First-principles data

## Mg2Rh2Al [P4/mbm], (100) surface, 9.4 Å film
HSE06 hybrid DFT results
electronic density of states near the Fermi level (within about 0.2 eV): 0.315 states/eV per atom

## TaPtAl [F-43m]
r2SCAN+SOC results
directionally averaged hole effective mass (harmonic mean): 0.388 m_e

## TaW2Mo (110) [F-43m], 11.2 Å slab
HLE17 results
WF: 4.97 eV

## Ta2Nb2MoSe10 [R3m], neutral tantalum vacancy (V_{Ta}) (site 2 of 2), calculated in a cell of 45 atoms
HSE06+D3(BJ) results
electronic density of states near the Fermi level (within about 0.4 eV): 0.464 states/eV per atom

## Sc5SbTe5 [P-1], neutral Sb-on-Te antisite (site 2 of 3), 33-atom cell, from the pure elements
MACE-MPA-0 (machine-learned potential) results
E_form: 0.74 eV

## ZrPtGe [P63mc], tin atom occupying a germanium lattice site (Sn_{Ge}), 1 in every 12 substituted
r2SCAN meta-GGA results
electronic density of states near the Fermi level (within about 0.4 eV): 0.242 states/eV per atom

## Sc2MoO6 [P42/mnm], neutral antisite scandium on the molybdenum sublattice (Sc_{Mo}), calculated in a cell of 36 atoms
DD-r2SCANH results
calculated largest spacing between adjacent energy levels near the Fermi level: 1.728 eV
calculated energy gap between occupied and unoccupied states: 0.442 eV
total spin moment per cell: 3 μB
largest on-site spin moment: 0.683 μB

## IrBiS [Pca21]
HSE06 hybrid DFT results
remark: doubtful: it includes the strain energy of another functional's geometry
ΔH_f: -0.39 eV per atom

## ordered YSc1.5Al0.5N3 [C2], hafnium atom occupying a scandium lattice site (Hf_{Sc}) (site 2 of 3), 1 in every 9 substituted
MACE-MPA-0 (machine-learned potential) results
substitutional energy: -0.63 eV

## Sr2LiPd4Sb3 [P-4m2]
TM results
calculated bandgap: 0.00 eV

## chalcopyrite CuGaTe2 [I-42d], Pt substituting for Cu, 1 in 8
r2SCAN+rVV10 results
remark: doubtful: it includes the strain energy of another functional's geometry
substitutional energy: 0.78 eV

## LaZrPd6 [P4/mmm]
r2SCAN+SOC results
electronic density of states near the Fermi level (within about 0.4 eV): 0.186 states/eV per atom

## LaCu3 [P63/mmc]
HSE06 hybrid DFT results
bulk modulus B_0: 67 GPa

## Fe2MnGeN [I4/mcm]
DFT-LDA results
remark: not the ground state
magnetic moment per atom: 0.29 μB per atom

## FePd6Zn5 (100) [C2/m], 13.0 Å slab
DFT (PBEsol) results
surface energy γ: 1.44 J m⁻²

## ordered CdSi0.5Ge0.5P0.5As1.5 [P1]
r2SCAN0 results
calculated bandgap: 2.24 eV

## CaZnSi [P63/mmc], neutral Ca vacancy, 54-atom cell
HSE12 results
remark: doubtful
electronic density of states near the Fermi level (within about 0.4 eV): 0.143 states/eV per atom

## Ti6CuAl5 [Cmmm], niobium atom occupying a titanium lattice site (Nb_{Ti}) (next to 6 Al, 2 Cu and 4 Ti), 1 in every 18 substituted
HSE06 hybrid DFT results
remark: doubtful: it includes the strain energy of another functional's geometry
substitutional energy: -0.06 eV

## Au7AgIn2Sb2 [I4/mmm], lead atom occupying an antimony lattice site (Pb_{Sb}), 1 in every 4 substituted
DFT (PBEsol) results
unit-cell parameter a: 3.976 Å
lattice parameter c: 33.41 Å
⟨d⟩ from the doped site to its 5 NNs: 2.830 Å
lattice volume change on a per-atom basis: 1.378 %

## SrCu2AsSb (100) [P4/nmm], 6.6 Å slab
HSE06 hybrid DFT results
remark: doubtful: it includes the strain energy of another functional's geometry
surface energy γ: 0.68 J m⁻²

## rhombohedral bismuth(III) selenide
r2SCAN0 results
calculated largest spacing between adjacent energy levels near the Fermi level: 1.554 eV
calculated energy gap between occupied and unoccupied states: 1.554 eV
observed: band gap 0.3 eV (quintuple-layer structure, ARPES)

## Zr2PtS6 [P-3m1], neutral platinum vacancy (V_{Pt}), calculated in a cell of 36 atoms
r2SCAN+D3(BJ) results
avg. 1NN radial relaxation around the defect (+ outward, − inward): -0.138 Å
maximum host-atom displacement: 0.851 Å

## NbV4Pt5 [P4/mmm], iron atom occupying a platinum lattice site (Fe_{Pt}) (site 3 of 3), 20% Fe doping
PBEsol+DMFT results
long-time d-shell moment in the paramagnet (maximum over sites): 0.437 μB
largest instantaneous d-shell moment m_inst: 1.958 μB

## σ-nickel(II) pyrophosphate (010) [P21/c], 9.8 Å slab
r2SCAN+rVV10 results
remark: not the ground state
surface energy γ: 0.93 J m⁻²